Simulation summary

TaW3Mo3Al (space group R3); PBEsol; cell volume per atom 16 Å³/atom
W2IrCo (space group I4/mmm); PBEsol; cell volume per atom 14 Å³/atom
FeCoPt2Ni4 (space group C222); HISS; near-Fermi-level density of states (DOS, window half-width ≈ 0.4 eV) 0.271 states/eV per atom; spin polarization ratio near the Fermi energy -29.24 %; largest atomic spin magnetic moment 3.551 μB; excess enthalpy over a mechanical mixture of I-4m2 CoPtNi2 and I-4m2 FePtNi2 -9.734 meV atom⁻¹
GaAlNP (space group P-4m2); PET-OMat-S (machine-learned potential); G_VRH 65.80 GPa; Hill-averaged Young's modulus 164.9 GPa; elastic stiffness coefficient c11 226.0 GPa; elastic stiffness coefficient c12 28.60 GPa; elastic stiffness coefficient c13 83.00 GPa; elastic stiffness coefficient c33 159.6 GPa
Li5AgCu4 (space group Cmmm), -2.25% uniaxial strain along [100]; HSE06; cell volume per atom 14 Å³/atom
D022 VNi3, (001) in-plane biaxial strain of +1.5%; MEAM (force field) (remark: without LO-TO splitting); highest-frequency Γ mode without LO–TO splitting 411 1/cm
Ba2LuZrO6 (space group C2/m); HSE06; cell volume per atom 16 Å³/atom
HfMo2NbN4 (space group Pmm2); PBEsol; calculated VBM–CBM gap 0.0 eV
ordered RhBiSe0.5S0.5 (space group P21); AM05 (remark: doubtful: the gap is so narrow that the bands may be inverted); directional harmonic mean hole mass ⟨1/m_h*⟩⁻¹ 0.324 mₑ
Y3Ir2Zn (space group P4/mmm), fixed Y3Ir2Au cell; r2SCAN; ρ_ph(300 K) in the ab plane 15.77 μΩ-cm; phonon-induced electrical resistivity in the c direction at 300 K 24.49 μΩ-cm; electron mean free path at 300 K 12.23 nm
ordered Cd0.25Hg0.75S0.25Te0.75 (space group Amm2); HISS; cell volume per atom 32 Å³/atom
AsOF (space group R-3m); PBEsol+D3(BJ); cell volume per atom 12 Å³/atom
hexagonal diamond Si (space group P63/mmc), +1% biaxial strain in the (11-20) plane; r2SCAN (remark: without LO-TO splitting); highest-frequency Γ mode without LO–TO splitting 508 1/cm; vs experiment: unstrained Si (4-layer polytype, P63/mmc): highest zone-centre phonon = 516 cm⁻¹ (powder, Raman at room temperature)
CsRbAgSb (space group Ama2), -1.5% biaxial strain in the (001) plane; r2SCAN; E_strain 2.130 meV atom⁻¹; mean biaxial stress (tension positive) -0.574 GPa
PbBrI (space group R-3m), at a pressure of 3 GPa; SevenNet-0+D3(BJ) (machine-learned potential); lowest optical-branch frequency at the BZ center (negative for an imaginary mode) 23.67 1/cm
Na2CuAs (space group Cmcm), +2% uniaxial strain along [001]; TASK; calculated VBM–CBM gap 1.3 eV
ordered Sn0.2Si0.3Ge0.5 (space group R3m); HSE06; formation energy per atom 0.1 eV atom⁻¹
bismuth arsenate (space group I41/a); GW (G0W0@HSE06); calculated VBM–CBM gap 5.1 eV
TiNiIn (space group P-62m); PBEsol; cell volume per atom 16 Å³/atom
LuNiZn4 (space group P-6m2); HSE06; calculated VBM–CBM gap 0.0 eV
Cd4HgSTe4 (space group R3m); LDA; cell volume per atom 32 Å³/atom
BeZnS2 (space group P-4m2); SCAN; conduction-band effective mass 0.41 mₑ
TaNbC (space group Cm); r2SCAN; near-Fermi-level density of states (DOS, window half-width ≈ 0.4 eV) 0.396 states/eV per atom; maximum zone-centre phonon frequency ω_max of the modelled cell 665.7 1/cm; excess enthalpy over a mechanical mixture of P-31m Nb2C and P-31m Ta2C -2.086 meV atom⁻¹
Cs2AuCdI (space group P4/nmm), at a pressure of 2 GPa; r2SCAN (remark: without LO-TO splitting); highest-frequency Γ mode without LO–TO splitting 120 1/cm